Simulation summary

tetragonal Fe₂CoPd (I4/mmm) / PET-OMat-S (machine-learned potential) / elastic modulus C44: 84.02 GPa / Poisson's ratio νH in the Hill approximation: 0.346 / isotropic aggregate VP: 4.769 km s⁻¹ / polycrystalline shear wave velocity: 2.314 km s⁻¹ / Debye temperature derived from elastic moduli: 331.9 K
trigonal Co₃NiGa₂ (P-3m1) / r2SCAN meta-GGA / net spin moment: 0.6 μB per atom
cubic V₆AgAu (Pm-3) / PBEsol+DMFT / maximum long-time d-shell magnetic moment in the paramagnetic phase: 0.551 Bohr magnetons / maximum instantaneous local moment of a d shell: 2.012 Bohr magnetons / quasiparticle mass enhancement: 1.540
CuAgCdSiSe2Te2 (Aem2) / r2SCAN meta-GGA / theoretical energy band gap: 0.5 eV
CsCl-type CoSi (Pm-3m), +1% [111] uniaxial strain / vdW-DF-cx / mean density of states in a window of roughly ±0.2 eV centred on EF: 0.923 states/eV per atom / average band velocity magnitude at EF: 2.476 10⁵ m/s / spin polarisation of the electronic states near the Fermi level: -50.71 % / max. atomic spin moment ms: 0.434 Bohr magnetons
tetragonal Ti₂Fe₃Al (P4/mmm) / DFT (PBEsol) (remark: without LO-TO splitting) / highest optical phonon frequency at Γ: 381 cm^-1
monoclinic Al₃B₃N₅Sb (Cm), external pressure of 2.5 GPa / r2SCAN+D3(BJ) / V/N: 13 Å³/atom
orthorhombic Ga₃Al₂P₄Sb (Imm2) / SCAN (remark: doubtful: it includes the strain energy of another functional's geometry) / enthalpy of formation: -0.4 eV per atom
trigonal Al₃NP₂ (P3m1) / DFT (PBEsol) (remark: without LO-TO splitting) / highest optical phonon frequency at Γ: 667 cm^-1
monoclinic Na₂ScSbS₄ (P2/m) / DFT (PBEsol) (remark: without LO-TO splitting) / highest optical phonon frequency at Γ: 298 cm^-1
hexagonal Pd₃Al (P6₃/mmc) / r2SCAN+rVV10 / enthalpy of formation: -0.6 eV per atom
orthorhombic TaNbN₂ (Pmma) / HSE06 hybrid DFT / enthalpy of formation: -1.2 eV per atom
WO3 (P6/mmm) / HSE06 hybrid DFT / V/N: 10 Å³/atom; vs experiment: WO3 (P21/c): volume = 13.24 Å³/atom (diffraction)
W18O49 (P2/m), -0.75% biaxial strain in the (001) plane / PET-MAD-S 1.6 (machine-learned potential) / strain energy per atom: 2.019 meV atom⁻¹ / average of the two in-plane principal stresses (tension taken as positive): -3.333 GPa
orthorhombic Zr₂NbRh₂ (Immm), lattice parameters set to Zr₂NbCo₂ values / HSE06 hybrid DFT / mean density of states in a window of roughly ±0.2 eV centred on EF: 0.613 states/eV per atom / G_VRH: 57.00 GPa / Hill-averaged Young's modulus: 159.9 GPa / Poisson's ratio νH in the Hill approximation: 0.403 / isotropic aggregate VP: 6.036 km s⁻¹ / polycrystalline shear wave velocity: 2.436 km s⁻¹
monoclinic Hg₃Sn₃Se₄Te₂ (C2/m) / PET-OMAD-S (machine-learned potential) / enthalpy of formation: -0.2 eV per atom